crystal & symmetry & case & functional & remark & result & experimental value \\
\hline
Ho$_2$O$_2$(SO$_4$) (holmium oxysulfate) & C2/c & - & HSE06 & - & lattice thermal conductivity in its best direction at 300 K by the Boltzmann equation in HSE06 4.31 W/(m K) & - \\
S2 Sc3 Si1 & Immm & - & r²SCAN & - & product of λ and the phonons' mean square energy 208 meV²; logarithmic mean energy of the phonons that couple in r2SCAN, with any correction for spin-orbit coupling 26.8 meV & - \\
Nb1 O1 Y3 & Pm$\bar{3}$m & - & r2SCAN+rVV10 & - & theoretical band gap 0.0 eV & - \\
F12 Fe3 K4 & R$\bar{3}$m & - & r2SCAN+U & the magnetic order is undecided & largest atomic moment 4.00 μB; magnetisation 0.26 T; lead of parallel spins over the best other order -47 meV per magnetic atom & net moment 0.285 μB/atom (at 10 K, by magnetisation and neutron diffraction, on a powder) \\
N1 Si3 Ti5(10$\bar{1}$2) surface & P6$_3$/mcm & - & r²SCAN & - & surface energy 2.3 J/m2 & - \\
Ag1 La1 O1 Te1 & P4/nmm & - & r²SCAN & - & volume 22 Å³/atom & - \\
Co2MnAl & Fm-3m & - & r2SCAN+DMFT at 600 K with a fixed double counting & - & daylight transmittance of a metal's 10 nm film by DMFT 18 %; paramagnet's gap in DMFT's optics 0.0 eV; weight of the conductivity under 0.5 eV by DMFT, as a share of the bands' 41 %; absorption coefficient at 5000 nm by DMFT 20.7 per μm; reflectance at 5000 nm by DMFT 79 %; solar absorptance of a flat surface by DMFT 39 % & - \\
Ge1 O8 Ti3 & P2/m & - & r²SCAN & - & theoretical least direct gap 2.02 eV & - \\
double perovskite Ba$_2$NiMoO$_6$ & - & temperature: 300, grain: 50, mass of: Ba, mass: 87.6 & Boltzmann equation in r2SCAN+U, with Ba's mass set to 87.6 & without scattering by spins & mean lattice thermal conductivity at 300 K by the Boltzmann equation in r2SCAN+U, with one element's mass changed 7.63 W/(m K); lattice thermal conductivity in its best direction at 300 K by the Boltzmann equation in r2SCAN+U, with one element's mass changed 7.63 W/(m K); lattice thermal conductivity in its worst direction at 300 K by the Boltzmann equation in r2SCAN+U, with one element's mass changed 7.63 W/(m K); ratio of the best direction's lattice thermal conductivity to the worst's at 300 K by the Boltzmann equation in r2SCAN+U, with one element's mass changed 1.00; mean lattice thermal conductivity with one isotope of each element at 300 K by the Boltzmann equation in r2SCAN+U, with one element's mass changed 7.78 W/(m K); lattice thermal conductivity along a at 300 K by the Boltzmann equation in r2SCAN+U, with one element's mass changed 7.63 W/(m K) & - \\
Sr3CaGe8 & R32 & - & r²SCAN & - & formation energy -0.5 eV/atom & - \\
Cu2 S3 Se1 Si1 Zn1 & Pc & - & r²SCAN & - & formation energy -0.6 eV/atom & - \\
chalcopyrite magnesium germanium diarsenide & - & - & Boltzmann equation in r2SCAN & - & share of the lattice thermal conductivity that is tunnelling between modes at 300 K by the Boltzmann equation in r2SCAN 0.96 %; ratio of the best direction's lattice thermal conductivity to the worst's at 300 K by the Boltzmann equation in r2SCAN 1.12; lattice thermal conductivity in its worst direction at 300 K by the Boltzmann equation in r2SCAN 15.27 W/(m K); mean width of the phonons, as a share of their frequency, at 300 K by the Boltzmann equation in r2SCAN 0.60 %; mean lattice thermal conductivity in r2SCAN at 300 K 15.9 W/(m K) & - \\
Ca2 Na5 & R$\bar{3}$m & - & r²SCAN & - & formation energy 0.0 eV/atom & - \\
ordered Mg$_{0.75}$Zn$_{0.25}$O & Pm$\bar{3}$m & - & fully quasi-harmonic phonons in HSE06 (with r2SCAN's k-mesh correction) & - & mean linear thermal expansion at 300 K in the full quasi-harmonic approximation by HSE06 12.3 10⁻⁶/K & - \\
As4 Be1 Sn2 Zn1 & I$\bar{4}$ & - & r2SCAN+rVV10 & - & net magnetic moment 0.0 μB/atom & - \\
Th2S3-type dititanium trioxide & Pnma & - & r²SCAN & - & density 5.30 g/cm³; energy above competing phases -20 meV/atom; cohesive energy 6.74 eV/atom & Ti2O3 (R-3c): density 4.56 g/cm³, cohesive energy 6.641 eV per atom (heats of formation) \\
clausthalite (lead monoselenide) & - & temperature: 300 & Boltzmann equation in PET-OMAD, on a structure that the potential relaxed and DFT didn't & - & mean width of the phonons, as a share of their frequency, at 300 K by the Boltzmann equation in a learned potential 12.68 % & - \\
As1 In2 S1 & P4/mmm & - & GGA-PBEsol & - & phonon-limited resistivity at 300 K 15 μΩ cm & - \\
Mo2 Ru1 Se4 & P1 & - & r2SCAN+rVV10 & - & shear modulus 33 GPa; Young's modulus 81 GPa & - \\
LiAu2Ga2 & Pmmn & - & r2SCAN+rVV10 & - & bulk modulus 88 GPa & - \\
La2 O5 Sc2 & Imma & - & r²SCAN & - & width of the hyperbolic range of photon energy 0.00 eV; chroma C* 6; lightness L* 47; redness a* 4; yellowness b* 5; share of sunlight that a flat surface absorbs 80 % & - \\
Hf5 Sb2 Zn1 & I4/mcm & - & r2SCAN, with independent particles & - & film's extinction coefficient k at 365 nm 1.81; film's refractive index n at 365 nm 2.77 & - \\
Rb2V3O8 & P4bm & - & r2SCAN+U & - & lowest optical vibration at Γ 35 cm⁻¹ & - \\
C2 V5(041) surface & C2/m & - & r²SCAN & - & surface energy 2.9 J/m2 & - \\